Computed values

With DD-r²SCANH with spin-orbit coupling, we obtain for monoclinic Lu2MoO6 (space group C2/c) a calculated electronic band gap of 3.86 eV.
With GW (G₀W₀@r²SCAN), we obtain for rhombohedral scandium oxide (space group R-3c) (start: r²SCAN) a calculated electronic band gap of 6.82 eV. As measured, Sc2O3 (Ia-3) has a band gap of 6.3 eV.
Calculations on monoclinic hexaindium heptasulfide (space group P21/m) with HSE06 yield a calculated electronic band gap of 0.92 eV. In experiments on it, the band gap is 0.64 eV (single crystal, electrical conductivity and Hall coefficient against temperature).
With HSE06, we obtain for orthorhombic Cs3Cu2Cl5 (space group Pnma) a calculated electronic band gap of 4.10 eV.
Calculations on SiAsSe (space group C2) with DD-r²SCANH with spin-orbit coupling yield a calculated electronic band gap of 3.02 eV.
Calculations on monoclinic ScGaHfSe4 (space group P21/m) with HSE06 yield a calculated electronic band gap of 0.64 eV.
With HSE06, we obtain for triclinic CsMg4Ga5Te12 (space group P1) a calculated electronic band gap of 2.21 eV.
Calculations on orthorhombic Li4Ra3Bi4 (space group Immm) with HSE06 yield a calculated electronic band gap of 0.00 eV.